DFT results

HSE06+D3 predicts that SnPt2S3Se3 (P3m1) has a cell volume per atom of 21.3 Å³/atom.
r²SCAN predicts that Mn2AlAu (P4/mmm) (with the lattice vectors of Mn2AlZn) has a magnetic moment per atom of 1.66 μ_B/atom.
r²SCAN predicts that Pd2AlSn (P21/c) has a cell volume per atom of 17.4 Å³/atom.
rev-vdW-DF2 gives zinc telluride (Pnma) a cell volume per atom of 29.3 Å³/atom. As measured, ZnTe (F-43m) has a volume of 28.22 Å³/atom (diffraction).
r²SCAN predicts that CuAgAl2Te4 (C2) has a cell volume per atom of 29.0 Å³/atom.
PBEsol gives ZrCu2Pb (P63/mmc) a D(E) averaged from about 0.2 eV below to about 0.2 eV above EF of 0.306 states/eV per atom.
PBEsol gives RbSbF4 (C2) a modulus of rigidity (Hill average) of 7.04 GPa, an isotropic Young's modulus in the Voigt–Reuss–Hill (VRH) scheme of 18.64 GPa, a polycrystalline longitudinal sound velocity of 2.585 km/s, a transverse elastic wave velocity in the polycrystal of 1.319 km/s and a Debye temperature from elastic wave velocities of 163.8 K.
PBEsol gives NaNbWO6 (P-421m) a directionally averaged hole effective mass (harmonic mean) of 3.611 m_e and a median photon energy of the optical transitions of 5.394 eV.